Calculated properties

[LAK] ClGePSn, two-dimensional (2D) nanosheet, isotropic in-plane strain of +2.25%: electron effective mass = 0.25 m_e
[MACE-MPA-0 (machine-learned potential)] Ag₉AuGeIn [Pm]: bulk modulus = 77 GPa
[PBE] AsBiNb₂S₄ [P-3m1]: volume = 20.8 Å³/atom
[PBEsol] HgSe₆Zn₅ [Pm], under biaxial strain of -1% in the (001) plane: volume = 23.1 Å³/atom
[LAK] BiGe₂O₅Sb [P3m1]: theoretical band gap = 0.00 eV
[SevenNet-0+D3(BJ) (machine-learned potential)] I₂OSr₂ [Cmmm]: bulk modulus = 33 GPa
[PBE] titanium monosilicide [Cmmm], -2.4% uniaxial strain parallel to [001]: lattice constant a = 3.673 Å, lattice constant b = 4.282 Å, lattice constant c = 3.711 Å, density = 4.322 g/cm³, mean distance to the nearest neighbour = 2.611 Å, shortest distance from Ti to its first shell of neighbours = 2.611 Å [measured: unstrained TiSi (Pnma): density 4.21 g/cm³ (X-ray)]
[LDA] KNa3Ga6 [I4mm], -1.5% biaxial strain in the (001) plane (remark: doubtful: the k-mesh, or the interpolation on it, may be too coarse): density of states within about 0.2 eV of the Fermi level = 0.080 states/eV per atom
[HSE06] HfSeTe, two-dimensional (2D) nanosheet, isotropic in-plane strain of +6%: theoretical smallest direct gap = 1.563 eV
[rev-vdW-DF2] cubic K3Bi [Fm-3m], -1% uniaxial strain along [110]: volume = 40.5 Å³/atom [measured: unstrained K3Bi (P63/mmc): volume 45.17 Å³/atom (diffraction)]
[LDA] niobium(IV) sulfide [R-3m]: density of states within about 0.2 eV of the Fermi level = 0.563 states/eV per atom, mean Fermi velocity = 4.611 10⁵ m/s
[optB88-vdW] carobbiite (potassium fluoride), pressure: 8 GPa: electron effective mass = 0.50 m_e
[GW (G0W0 from PBE)] cubic trisodium antimonide [Fm-3m]: theoretical band gap = 1.10 eV [measured: Na3Sb (α, P63/mmc): band gap 1.1 eV]
[r2SCAN] CaHgBr3 [R3c]: volume = 33.1 Å³/atom
[PBEsol] silicon(IV) oxide [C2], +2.4% shear deformation between [100] and [010]: mean distance to the nearest neighbour = 1.622 Å, shortest distance from O to its first shell of neighbours = 1.611 Å, longest distance from O to its first shell of neighbours = 1.645 Å
[LDA] CaHfKNbO₆ [F-43m]: electron effective mass = 0.46 m_e